Computed values

Compound, Symmetry, System, observed, Functional, Result
La2SbTe3, P4/nmm, -, -, r²SCAN+rVV10, net magnetic moment 0.00 μB/atom
Co5GaS8, F-43m, -, -, r²SCAN, formation energy -0.57 eV/atom
α-MnMoO4, -, -, -, r²SCANh, net magnetic moment 0.00 μB/atom
ThTe5, Cmcm, -, -, rev-vdW-DF2, net magnetic moment 0.00 μB/atom
SrB2O4, Pbcn, -, -, derived from the RPA on formation and cohesion (on r²SCAN's orbitals), formation energy per O atom by the RPA -5.17 eV
Ca2VO3, C2/m, start: HSE06, -, DFT (HSE06), band gap of the HSE06 run from which G0W0 starts 3.50 eV
Mg3InN, Pm-3m, (100) surface, -, r²SCAN, surface energy 0.76 J/m2
Zr4Zn2O, Pbam, -, -, r²SCAN, computed band gap 0.00 eV
MnTaOF5·4H2O, P2_1, -, -, r²SCAN+U+rVV10, bulk modulus 20 GPa
MnAl2Si, P6_3/mmc, (0001) surface, -, r²SCAN, work function 3.70 eV
La2ZnSb4, P-4m2, (110) surface, -, r²SCAN+rVV10, surface energy 0.83 J/m2
Cs3Mg2F7, I4/mmm, -, -, r²SCAN, bulk modulus 46 GPa
SrCrN2, P21/c, -, -, PBE0, net magnetic moment 0.00 μB/atom
NaSrPS4, P2_1/m, (001) surface, -, r²SCAN+rVV10, ionization energy 5.25 eV
Fe, I-43m, -, -, r²SCAN, formation energy 0.10 eV/atom
Ir2Pb3, R-3c, (11-23) surface, -, r²SCAN, work function 4.01 eV
V5Cr, P-3m1, "double counting: fixed, bands: pbesol, kelvin: 600", -, "PBEsol+DMFT at 600 K with a fixed double counting, paramagnetic", "paramagnet's gap by DMFT 0.0 eV; mass enhancement by DMFT 1.30; electronic heat capacity coefficient γ by DMFT, per formula unit 28.3 mJ/(mol K²); paramagnet's largest lasting local moment along one axis by DMFT 0.33 μB; largest instantaneous local moment along one axis by DMFT 2.04 μB"
Sc2O3, P-3m1, -, "Sc2O3 (Ia-3): volume = 11.89 Å³/atom (296 K, diffraction)", r²SCAN, volume 11.0 Å³/atom
Mg6MnO8, Fm-3m, -, -, r²SCAN, largest atomic moment 2.55 μB; magnetisation 0.00 T; lead of parallel spins over the best other order -3 meV per magnetic atom
SbO2(OH), P2_1/c, -, -, the RPA on the volume (on r²SCAN's orbitals), volume by the RPA 10.90 Å³ per atom
FeSbO4, I4_1md, -, -, r²SCAN+U, bulk modulus 206 GPa
Ge3C6O6N2H14, P21212, -, -, HSE06+D3, net magnetic moment 0.00 μB/atom
MgIn8, I4/mmm, -, -, r²SCAN, shear modulus 7 GPa; Young's modulus 20 GPa
ZnInSbTe, R3m, -, -, derived from G₀W₀@HSE06, widening of HSE06's gap by G0W0 0.27 eV
Cs2NaTlF6, Fm-3m, -, -, r²SCAN, bulk modulus 39 GPa
Fe3Co5, Cmmm, (001) surface, -, r²SCAN, surface energy 2.55 J/m2
RbLiMgS2, I-4m2, -, -, r²SCAN, volume 23.4 Å³/atom
maldonite (Au2Bi), -, -, -, r²SCAN+D4, net magnetic moment 0.00 μB/atom
Sr3Y4O9, R32, -, -, r²SCAN+rVV10, formation energy -3.52 eV/atom
TiP2, Pnma, -, -, the RPA on formation and cohesion (on r²SCAN's orbitals), cohesive energy by the RPA 4.59 eV per atom
GdZnGa, P6_3/mmc, (0001) surface, -, r²SCAN, surface energy 1.20 J/m2
Cs2VF5, Pnma, -, -, r²SCAN+U, bulk modulus 32 GPa